First-principles data

r2SCAN+rVV10 predicts that Th2Te (space group P4/nmm) has a volume of 30.4 Å³ per atom.

r2SCAN+rVV10 predicts that Cs2Cd3Te4 (space group Ibam) has a volume of 37.9 Å³ per atom. In experiments on Cs2Cd3Te4 (Ibam), the volume is 37.08 Å³/atom (diffraction).

r²SCAN gives MnFePd3 (space group I41/amd) a volume of 14.4 Å³ per atom.

PBE gives LaCrAs2 (space group P4/nmm) a volume of 21.6 Å³ per atom.